DFT results

BHfPb (#164) by DFT (r2SCAN) → ΔEf -0.50 eV atom⁻¹
B₃Ir₃Ru₂ (#38) by DFT (r2SCAN) → ΔEf -0.18 eV atom⁻¹
Ba₂₆MgO₂₇ (#160) by r2SCAN0 → ΔEf -2.73 eV atom⁻¹
Li6SrCa3P2N8 (P21/c) by HSEsol → ΔEf -0.97 eV atom⁻¹
SiSe₂ (silicon diselenide) (#15) by r2SCAN+D4 → ΔEf -0.48 eV atom⁻¹; vs expt.: SiSe2 (Ibam): formation enthalpy = -180 kJ/mol (298 K, thermochemical tables)
CaCu₃ (#166) by DFT (r2SCAN) → ΔEf -0.10 eV atom⁻¹
FeMn₂PbRh₄ (#59) by DFT (r2SCAN) → ΔEf -0.32 eV atom⁻¹
double perovskite CaO₆Sr₂W (#14) by DFT (r2SCAN) → ΔEf -3.06 eV atom⁻¹
N₂₇PtV₂₆ (#187) by DFT (r2SCAN) → ΔEf -1.24 eV atom⁻¹
BeHoSi (#187) by DFT (r2SCAN) → ΔEf -0.70 eV atom⁻¹
AgF₄Y (#8) by DFT (r2SCAN) → ΔEf -3.39 eV atom⁻¹
χ-Co₃W by DFT (r2SCAN) → ΔEf 0.09 eV atom⁻¹
La5Al3Ti3O18 (C2/m) by hybrid DFT (HSE06) → ΔEf -3.42 eV atom⁻¹
BaSiP2 (I-42d) by r2SCAN+rVV10 → ΔEf -0.86 eV atom⁻¹
Hg₂Nb₆Zn (#139) by DFT (PBEsol) → ΔEf 0.03 eV atom⁻¹
O₆SiTeZn (#102) by DFT (r2SCAN) → ΔEf -1.74 eV atom⁻¹
CdHgMgTe₄Zn (#82) by HSE06+D3 → ΔEf -0.54 eV atom⁻¹
TlIn18Sb5S36 (Pm) by HSEsol → ΔEf -0.53 eV atom⁻¹
B₃TlZr₂ (#164) by DFT (r2SCAN) → ΔEf -0.77 eV atom⁻¹
MgNb₃Ru₄ (#139) by DFT (r2SCAN) → ΔEf -0.37 eV atom⁻¹
SiS₂ (silicon disulfide) (#122) by DFT (r2SCAN) → ΔEf -0.74 eV atom⁻¹; vs expt.: SiS2 (Ibam): formation enthalpy = -250.6 kJ/mol (298 K)
Cs₂Hg (#166) by vdW-DF-cx → ΔEf -0.10 eV atom⁻¹
Fe₂Pd₇ (#12) by DFT (r2SCAN) → ΔEf -0.14 eV atom⁻¹
Hf2N2Te (P42/nmc) by DFT (r2SCAN) → ΔEf -1.67 eV atom⁻¹
Lu₂MgO₄ (#227) by DFT (r2SCAN) → ΔEf -3.47 eV atom⁻¹
Ge₂Li₄MgSe₇ (#9) by r2SCAN+rVV10 → ΔEf -0.98 eV atom⁻¹
CuIn₄Nb₅O₂₀ (#13) by DFT (r2SCAN) → ΔEf -2.37 eV atom⁻¹
Ga₂KPt (#14) by r2SCAN+rVV10 → ΔEf -0.41 eV atom⁻¹
MgTiGaB3 (P-3m1) by DFT (r2SCAN) → ΔEf -0.59 eV atom⁻¹
F₃IrN₃ (#19) by r2SCAN+rVV10 → ΔEf -0.92 eV atom⁻¹
CsSc₈Te₁₀ (#25), treated as non-magnetic by DFT (r2SCAN) → ΔEf -1.42 eV atom⁻¹
Pd7Se2 (P21/c) by DFT (r2SCAN) → ΔEf -0.17 eV atom⁻¹